DFT results

DFT (PBE) run on Nb3W3Zn4 (space group Amm2), -1.2% biaxial strain in the (010) plane finished: cell length a = 3.390 Å, unit cell dimension b = 9.675 Å, c = 9.472 Å, calculated density = 11.67 g/cm3, mean nearest-neighbour distance = 2.489 Å, minimum distance from Nb to its nearest neighbors = 2.538 Å
PBEsol+D3 run on AlBN₂ (space group P3̄m1) finished: conduction-band effective mass = 0.84 m_0
DFT (PBE) run on CuFeOS (space group P3m1) (remark: not the ground state) finished: volume per atom = 14.7 Å^3/atom [measured: CuFeOS (P4/nmm): volume = 15.78 Å³/atom (296 K, diffraction)]
PET-OMat-S (machine-learned potential) run on rock-salt indium nitride (space group Fm3̄m), constrained to the ZrN lattice finished: VRH shear modulus G = 110.9 GPa, VRH-averaged elastic modulus E = 283.9 GPa, second-order elastic constant C11 = 346.1 GPa, second-order elastic constant C12 = 149.3 GPa, second-order elastic constant C44 = 120.2 GPa, ν (Hill average) = 0.280
DFT (PBE) run on Fe₂Pt₃Ni₃ (space group Cmmm), uniaxially strained by +3% along [010], zero transverse strain finished: mean nearest-neighbour distance = 2.609 Å, minimum distance from Pt to its nearest neighbors = 2.631 Å, maximum distance from Pt to its first-shell neighbors = 2.728 Å
optB86b-vdW run on GaCu₂Zn (space group P4/mmm), constrained to the NiCu₂Zn lattice finished: average DOS within approximately ±0.2 eV of the Fermi level = 0.242 states/eV per atom, average Fermi velocity = 11.57 10⁵ m/s
DFT (PBEsol) run on Li3NbS2Te2 (space group Cmm2) finished: direction-averaged hole mass m_h (harmonic mean) = 0.724 m_0
DFT (PBEsol) run on Sn₂PbSi (space group P2₁/m) finished: volume per atom = 32.2 Å^3/atom